First-principles data

lithium silver aluminum sulfide (LiAgAl<sub>2</sub>S<sub>4</sub>) (I-42m, No. 121)
functional: vdW-DF2
formation energy per atom: -1.28 eV/atom

Nb2MoCo (P4/mmm), +1.2% uniaxial strain along [001]
functional: HSE06 hybrid DFT
volume: 15.8 Å³ per atom

B<sub>2</sub>HfO<sub>6</sub>Pb (R-3, No. 148)
functional: DFT (PBEsol)
volume: 12.2 Å³ per atom

potassium lutetium niobium oxide (KLu<sub>2</sub>NbO<sub>6</sub>) (C2/m, No. 12)
functional: DFT (PBEsol)
bulk modulus B: 119 GPa

magnesium cadmium zinc sulfide (MgCdZn<sub>2</sub>S<sub>4</sub>) (I-42m, No. 121)
functional: PET-OMAD-S+D3(BJ) (machine-learned potential)
formation energy per atom: -0.96 eV/atom

Ru-Cu-Al compound RuCu<sub>2</sub>Al<sub>3</sub> (P4/mmm, No. 123)
functional: HSE06 hybrid DFT
remark: without LO-TO splitting
highest phonon wavenumber at q = 0 (without LO–TO splitting): 408 cm^-1

Fe<sub>3</sub>Ge<sub>3</sub>Hf<sub>2</sub>Ru<sub>3</sub>Ti (Imm2, No. 44)
functional: r2SCAN meta-GGA
ρ: 11.02 g/cc
mean distance to the closest neighbouring atom: 2.579 angstrom
a-axis lattice constant: 4.264 angstrom
cell length b: 12.80 angstrom
lattice parameter c: 6.038 angstrom
average distance between Ti and its 8 nearest neighbours: 2.573 angstrom

barium calcium beryllium antimonide (BaCaBeSb<sub>2</sub>) (Cmc2<sub>1</sub>, No. 36), (100) biaxial strain, ε = +0.8%
functional: DFT (PBEsol)
volume: 29.2 Å³ per atom

lithium monoboride (P6<sub>3</sub>/mmc, No. 194)
functional: r2SCAN meta-GGA
ρ: 1.368 g/cc
mean distance to the closest neighbouring atom: 1.996 angstrom
a-axis lattice constant: 4.003 angstrom
lattice parameter c: 3.107 angstrom
mean distance between the lithium site and the 6 closest atoms: 2.438 angstrom

Mg-Nb-Ir compound Mg<sub>3</sub>NbIr<sub>4</sub> (P4/mmm, No. 123)
functional: LAK
N(E) within ~0.2 eV of E<sub>F</sub>: 0.219 states/eV per atom

AsRh<sub>2</sub>SiSr (I4mm, No. 107)
functional: PET-OMAD-S (machine-learned potential)
remark: without LO-TO splitting
highest phonon wavenumber at q = 0 (without LO–TO splitting): 338 cm^-1

ZrCuNi3Ga (R3m)
functional: DFT-LDA
N(E) within ~0.4 eV of E<sub>F</sub>: 0.715 states/eV per atom

indium phosphate (F-43m, No. 216)
functional: DFT (PBEsol)
calculated band-gap energy: 3.22 eV
observed: InPO4 (orthorhombic, Cmcm): band gap = 4.5 eV

La2InGe (Amm2)
functional: DFT (PBEsol)
minimum optical phonon frequency ω<sub>min</sub> at the Γ point (imaginary modes negative): 76.49 cm^-1
electron-phonon coupling parameter: 0.537
300 K electron mean free path: 2.198 nm

BaO<sub>3</sub>P (R3m, No. 160)
functional: DFT (PBEsol)
m<sub>e</sub>*: 1.49 m₀

rhombohedral potassium niobate (R3m, No. 160), +1.5% shear deformation between [11-20] and [1-100]
functional: SevenNet-l3i5 (machine-learned potential)
total energy per atom referenced to zero strain: 0.532 meV per atom
τ: 0.835 GPa

Ba2TaO4 (I4/mmm), at 2 GPa
functional: r2SCAN meta-GGA
volumetric strain: -1.512 %

GeMg<sub>2</sub>N<sub>4</sub>Zr (Pmn2<sub>1</sub>, No. 31)
functional: r2SCAN meta-GGA
volume: 12.9 Å³ per atom

high-temperature tetragonal niobium oxyphosphate
functional: r2SCAN+D3(BJ)-ATM
remark: doubtful: it includes the strain energy of another functional's geometry
formation energy per atom: -2.71 eV/atom

Al<sub>5</sub>As<sub>3</sub>P<sub>2</sub> (I-4m2, No. 119)
functional: r2SCAN+D4
static dielectric constant: 9.9

Al<sub>6</sub>AsP<sub>2</sub>Sb<sub>3</sub> (P3m1, No. 156)
functional: PET-OMAD-S (machine-learned potential)
bulk modulus B: 62 GPa

ζ′-Au<sub>5</sub>Sn, at 20 gigapascals
functional: r2SCAN meta-GGA
a-axis lattice constant: 4.941 angstrom
lattice parameter c: 14.01 angstrom
ρ: 18.56 g/cc
mean distance to the closest neighbouring atom: 2.838 angstrom
shortest Au nearest-neighbour distance: 2.831 angstrom
longest center-to-vertex distance in the Au coordination polyhedron: 2.873 angstrom
observed: Au5Sn (ζ', R32) at ambient pressure: density = 16300 kg/m³; Au5Sn (R32) at ambient pressure: a = 5.092, c = 14.333 Å (diffraction)

HgMg<sub>3</sub>STe<sub>3</sub> (P3m1, No. 156)
functional: DFT (PBEsol)
remark: doubtful
mean electronic dielectric constant ε<sub>∞</sub>: 7.287
n<sub>∞</sub> (orientational average): 2.700

thallium scandium fluoride (TlScF<sub>6</sub>) (R-3, No. 148), at 5 gigapascals
functional: HSE06+BSE
binding energy of the lowest zero-momentum exciton: 1.509 eV
lowest optically allowed excitonic transition energy: 4.947 eV
refractive index at 589 nm including excitonic effects: 1.714